First-principles data

Crystal & Space group & System & Method & Atomic volume [A^3/atom] & expt. \\
\hline
Ta$_{2}$Se & P4/nmm & -2.4% axial strain in the [110] direction & r²SCAN+D3(BJ) & 18.5 & unstrained Ta2Se (P4/nmm): volume = 18.67 Å³/atom (diffraction) \\
LiCa$_{2}$PO & P4/mmm & - & DFT-LDA & 16.3 & - \\
Ta4InGeN2 & P-6m2 & - & DFT (r2SCAN) & 14.6 & - \\
TaCo$_{2}$ & Cmmm & - & PET-OMat-S (machine-learned potential) & 12.8 & TaCo2 (Fd-3m): volume = 12.59 Å³/atom (diffraction) \\
Sc$_{2}$GeSb$_{2}$Te$_{7}$ & P$\bar{3}$m1 & - & r²SCAN+rVV10 & 30.8 & - \\
BeZn$_{2}$OTe$_{2}$ & P6$_{3}$mc & - & DFT-LDA & 19.9 & - \\
Rb$_{4}$ClBr$_{3}$ & Pm$\bar{3}$m & - & optB88-vdW & 39.1 & - \\
MgGa4P4S & R3m & - & PET-MAD-S 1.6 (machine-learned potential) & 20.8 & - \\
fcc gold & - & - & DFT-LDA & 16.8 & volume = 16.88 Å³/atom (293 K, diffraction) \\
In4Ga3AlP8 & P-4m2 & - & PET-OMat-S (machine-learned potential) & 23.5 & - \\
Zn$_{2}$TiSnO$_{6}$ & R3 & - & DFT (PBEsol) & 10.8 & - \\
Sr$_{3}$GeO$_{5}$ & P$\bar{4}$3m & under 10 GPa & DFT (r2SCAN) & 15.2 & - \\
NiCu$_{4}$ & I4/m & +2.4% (001) biaxial strain & AM05 & 11.2 & - \\
ThSi2-type yttrium disilicide & I4$_{1}$/amd & +1.5% axial strain in the [100] direction & PET-OMat-S (machine-learned potential) & 19.3 & unstrained YSi2 (P6/mmm): volume = 17.71 Å³/atom (diffraction) \\
1T-hafnium diselenide & - & under 3 GPa & rev-vdW-DF2 & 23.1 & - \\
TaTi2Mo3 & P4/mmm & - & TPSS & 16.0 & - \\
Sc$_{2}$AlSiGe & Imm2 & - & optPBE-vdW & 18.3 & - \\
Y$_{6}$Ge$_{2}$Te$_{3}$Se & C2 & - & DFT (r2SCAN) & 27.3 & - \\
Cd$_{3}$ZnS$_{4}$ & P$\bar{4}$3m & under 6 GPa & AM05 & 21.5 & - \\
Ag$_{2}$HgGeS$_{2}$Te$_{2}$ & Fmm2 & - & PET-OMat-S (machine-learned potential) & 28.5 & - \\
Cu$_{2}$HgSiSTe$_{2}$Se & Cm & - & DFT (PBEsol) & 23.8 & - \\
BaAuNiGa & R3m & - & MACE-MPA-0 (machine-learned potential) & 24.6 & - \\
Sr2CdAgIn2 & Cm & - & DFT (r2SCAN) & 28.4 & - \\
Mg$_{2}$PdPtH$_{8}$ & C2/m & - & DFT (r2SCAN) & 9.3 & - \\